DFT results

PrCu₂Ge₂ in I4/mmm, (100) surface plane, 4.1 Å thin film; PBEsol; surface energy: 1.4 J m⁻²
tribarium silicate (Ba₃SiO₅) in P4̄3m; SevenNet-0+D3(BJ) (machine-learned potential); V/N: 19 Å³ per atom [experiment: Ba3SiO5 (I4/mcm): volume = 16.62 Å³/atom (diffraction)]
CePtIn in P6̄2m, (101̄0) surface plane, 13.0 Å thin film; r2SCAN; workfunction: 3.0 eV
Hf₆ZnSn₂ in P6̄2m, (101̄0) surface plane, 13.2 Å thin film; HSE06; density of states within about 0.2 eV of the Fermi energy: 0.675 states/eV per atom